DFT results

SevenNet-l3i5+D3(BJ) (machine-learned potential) gives Y₂LuAlO₆ [R-3] an elastic constant C44 of 49.26 GPa, a Poisson's ratio (Voigt–Reuss–Hill average) of 0.296, a longitudinal sound speed in the polycrystalline material of 5.940 km s⁻¹, a speed of sound (shear waves, polycrystal) of 3.195 km s⁻¹ and a θD from the mean sound velocity of 463.2 K.
PBEsol gives CoPdGe₄ [R-3m] (-2% biaxial strain in the (0001) plane) an average DOS within approximately ±0.2 eV of the Fermi level of 0.359 states/eV per atom and an average in-plane stress (tensile positive) of -1.470 GPa.
r2SCAN predicts that LaYTa2O8 [P2] (+2.4% biaxial strain in the (001) plane, other dimensions held) has a strain energy of 13.76 meV per atom and an average in-plane stress (tensile positive) of 6.573 GPa.
As measured, SiP (Cmc21) at ambient pressure has a volume of 20.64 Å³/atom (293 K, diffraction). r2SCAN+D3(BJ) predicts that silicon phosphide [R3m] (at 2 GPa) has a V/N of 19.2 Å³ per atom.
HSE06 gives ordered Ga₀.₇₅Al₀.₂₅Sb [Amm2] (-1.2% uniaxial strain along [001]) a calculated energy gap of 0.85 eV.
Measurements on GaAs (P63mc) find a highest zone-centre phonon of 267 cm⁻¹ (nanostructure, Raman scattering at room temperature). PBEsol gives WZ gallium arsenide (remark: without LO-TO splitting) an ω_max(Γ) of 264 cm^-1.
PBEsol predicts that Hf₂TiSiO₈ [I-4m2] has a B0 of 222 GPa.
PBEsol gives NaFeO3 [R-3] a V/N of 10.9 Å³ per atom.
optB88-vdW predicts that AgSc2AsSe2 [I-4m2] (+1% uniaxial strain along [100]) has a V/N of 28.2 Å³ per atom.
r2SCAN gives MgCd3Te4 [Amm2] a V/N of 34.9 Å³ per atom.
r2SCAN+D3(BJ) gives Fr2Ga2Sb2O [C2/m] (remark: without LO-TO splitting) an ω_max(Γ) of 640 cm^-1.
B3LYP predicts that Pb₅GeTe₆ [C2/m] has a calculated direct gap Eg,dir of 1.610 eV.
r2SCAN predicts that VAu [P2₁/m] has a V/N of 15.5 Å³ per atom.
vdW-DF-C09 predicts that CaLaIrCu [Amm2] has a ΔEf of -0.36 eV/atom.
AM05 gives NaIn₃ [I4/mmm] a lowest zone-centre optic mode frequency (negative when imaginary) of 69.64 cm^-1.
Experimentally, unstrained ZnGeAs2 (I-42d) has a volume of 22.40 Å³/atom (diffraction). r2SCAN+D3(BJ) gives chalcopyrite zinc germanium arsenide (+1.2% biaxial strain in the (110) plane) a V/N of 22.6 Å³ per atom.
HSE06 predicts that CaMo₂O₄ [I4₁/amd] (+1.2% uniaxial strain along [100]) has a magnetic moment per atom of 0.00 μB per atom.
SCAN0 predicts that GaAl₅P₃Sb₃ [Pmm2] has a calculated direct gap Eg,dir of 1.611 eV.
r2SCAN predicts that Ba₃P₂O₂Se₆ [P-3m1] (+1.5% biaxial strain in the (0001) plane) (remark: without LO-TO splitting) has an ω_max(Γ) of 1085 cm^-1.
LDA predicts that TiOsCoGa [F-43m] has a lowest zone-centre optic mode frequency (negative when imaginary) of 219.8 cm^-1.
Experimentally, unstrained Cu3AsSe4 (I-42m) has a band gap of 0.88 eV (298 K). HISS gives famatinite-type Cu₃AsSe₄ (+1.6% uniaxial strain along [001], other dimensions held) (remark: doubtful) a calculated direct gap Eg,dir of 0.940 eV.
LDA gives Sb2STeSe [P2/m] (remark: doubtful: it includes the strain energy of another functional's geometry) a ΔEf of -0.24 eV/atom.
PET-OMAD-S (machine-learned potential) gives CaPd₂Ga₃ [P6/mmm] a B0 of 95 GPa.
r2SCAN predicts that Rb2Te5 [C2/m] (remark: without LO-TO splitting) has an ω_max(Γ) of 168 cm^-1.
N12 gives ordered ZnZr₀.₅Ti₀.₅O₃ [R3] a hole eff. mass (directional harmonic avg.) of 2.414 m_0.
Measurements on MgMoN2 (P63/mmc) find a = 2.911, c = 10.55 Å (powder XRD). r2SCAN gives MgMoN2 [P63/mmc] a length of lattice vector a of 2.911 Å, a unit-cell parameter c of 10.52 Å, a ρ_calc of 6.379 g/cc, an average nearest-neighbour interatomic distance of 2.127 Å, a smallest first-neighbour distance of magnesium of 2.148 Å and a maximum distance from Mg to its first-shell neighbors of 2.148 Å.
HSE06 predicts that Sn₄Ge₇Si [P3m1] (-3% biaxial strain in the (0001) plane, other dimensions held) has an average in-plane stress (tensile positive) of -4.786 GPa.
r2SCAN+D3(BJ) gives HfZr₂S₂Se₂Te₂ [Cm] an average DOS within approximately ±0.2 eV of the Fermi level of 0.100 states/eV per atom.
r2SCAN gives NaSr₂AcTe₂Se₂ [P2/m] a V/N of 33.9 Å³ per atom.
r2SCAN gives SrIrZn2 [R3m] (-4.5% biaxial strain in the (0001) plane, other dimensions held) (remark: without LO-TO splitting) an ω_max(Γ) of 285 cm^-1.
PET-OMAD-S (machine-learned potential) gives Zr3Pt4Sb4 [I-42m] (remark: without LO-TO splitting) an ω_max(Γ) of 222 cm^-1.
Measurements on CaMgSi (Pnma) find a volume of 22.93 Å³/atom (296 K, diffraction). PBEsol gives calcium magnesium silicide [P4/nmm] a V/N of 22.8 Å³ per atom.